Calculated properties

When the Pb2S5 (510) surface [#5] is calculated with r2SCAN+rVV10, the surface formation energy is 0.35 J/m2. We ran isotropic Eliashberg theory in r2SCAN on TiVC2 [#59] (spin-orbit: if heavy) and found that its superconducting Tc within the isotropic approximation to Eliashberg theory is 12.3 K. When LuZrCdTl5 [#123] is calculated with DFT-r2SCAN, the theoretical band gap Eg is 0.00 eV. We ran DFT-r2SCAN on AcTaO4 [#36] and found that its lattice thermal conductivity κa at 600 K from r2SCAN BTE calculations is 3.00 W/(m K), its κ_lat,b (600 K, BTE, r2SCAN) is 1.12 W/(m K), its κL along c at 600 K (r2SCAN-BTE) is 1.55 W/(m K), its MFP below which phonons contribute 50% of κ_lat at 600 K (r²SCAN, BTE) is 2.5 nm, its mean κ_lat at 600 K with no phonon–isotope scattering (r2SCAN phonon BTE) is 1.89 W/(m K) and its Γ_4ph/Γ_total of heat-carrying phonons at 600 K (r2SCAN, BTE) is 17.0 %. When the Heusler Ru2TaAl (111) surface [#225] is calculated with DFT-r2SCAN, the surface formation energy is 3.50 J/m2. When SiO2 [#43] is calculated with DFT-r2SCAN, the theoretical minimum direct band gap is 6.54 eV. Measurements on SiO2 (P42/mnm) find an optical gap of 8.75 eV (single crystal, 290 K, optical absorption threshold). When WSb2O6 [#2] is calculated with DFT-r2SCAN, the theoretical band gap Eg is 1.82 eV. Measurements on WSb2O6 (P-1) find a band gap of 2.38 eV (nanostructure, UV-vis absorption edge of a suspension). We ran DFT-r2SCAN on the (01-12) surface of NaYCd2S4 [P-3m1] and found that its surface formation energy is 0.51 J/m2. When SrCaAgInAs2H2 [#53] is calculated with DFT-r2SCAN, the volumetric mass density is 5.35 g cm⁻³, the E_hull (compound itself excluded from the hull) is 59 meV atom⁻¹ and the cohesive energy of the solid is 3.11 eV/atom. We ran DFT-r2SCAN on Be3WN4 [#31] (temperature: 300) and found that its highest principal lattice thermal conductivity (LTC) at 300 K from an r2SCAN phonon BTE calculation is 31.66 W/(m K), its mean κ_lat at 300 K with no phonon–isotope scattering (r2SCAN phonon BTE) is 30.20 W/(m K), its Γ_4ph/Γ_total of heat-carrying phonons at 300 K (r2SCAN, BTE) is 2.7 %, its MFP below which phonons contribute 50% of κ_lat at 300 K (r²SCAN, BTE) is 119.5 nm, its lattice thermal conductivity κa at 300 K from r2SCAN BTE calculations is 31.66 W/(m K) and its κ_lat,b (300 K, BTE, r2SCAN) is 26.12 W/(m K). We ran DFT-r2SCAN on TiV2B4 [Immm] and found that its intrinsic resistivity at 300 K is 11.0 μΩ·cm. When Al2SnO5 [Cm] is calculated with DFT-HSE06, the theoretical minimum direct band gap is 5.08 eV and the theoretical SOC-corrected band gap is 4.83 eV. When the (40-41) surface of Na3Au5S4 [R-3m] is calculated with DFT-r2SCAN, the surface formation energy is 0.44 J/m2. When SbSiSe3 [#148] is calculated with r2SCAN+rVV10, the total magnetic moment per atom is 0.00 μ_B/atom. We ran anisotropic Eliashberg theory in r2SCAN on Sc3C2O [#164] (spin-orbit: if heavy) and found that its anisotropic Eliashberg Tc (r2SCAN, with any spin-orbit correction) is 0.0 K. When Ni2O(O2) [#166] is calculated with r2SCAN+U, the E_f is -0.93 eV/atom. Experiment gives Ni2O(O2) (phase not stated) a formation enthalpy of -489.5 kJ/mol. When K6AlVO6 [#8] is calculated with r2SCAN+U, the E_f is -2.06 eV/atom. When the TiW7 (201) surface [#123] is calculated with DFT-r2SCAN, the surface formation energy is 3.70 J/m2. We ran DFT-r2SCAN on the V3B8 (11-2) surface [#12] and found that its E_vac − EF is 4.86 eV. When LaY(BF4)6 [#148] is calculated with DFT-r2SCAN, the E_f is -3.38 eV/atom. We ran DFT-r2SCAN on SrMgMo4O14 [#2] and found that its atomic volume is 15.4 Å³/atom. We ran r2SCAN+U on CuTiO3 [#9] (remark: without LO-TO splitting) and found that its highest optical phonon frequency at Γ is 773 cm⁻¹. When Li2CuVS4 [#121] is calculated with DFT-r2SCAN, the highest principal lattice thermal conductivity (LTC) at 300 K from an r2SCAN phonon BTE calculation is 5.60 W/(m K). We ran Boltzmann equation in PET-OMat, on a structure that the potential relaxed and DFT didn't on Lu3Ni2Sb3O14 [#5] (temperature: 300) and found that its coherence fraction κC/κL at 300 K (MLIP, BTE) is 46.96 %, its MLIP-BTE ratio of four-phonon to total scattering for heat-conducting modes at T = 300 K is 11.8 %, its phonon mean free path at 50% cumulative lattice thermal conductivity at 300 K (BTE, machine-learning potential) is 7.3 nm, its phonon thermal conductivity along a at 300 K from the BTE with MLIP force constants is 1.57 W/(m K), its κL along b at 300 K (BTE, MLIP) is 1.33 W/(m K) and its κph ∥ c (300 K, BTE, ML potential) is 1.50 W/(m K).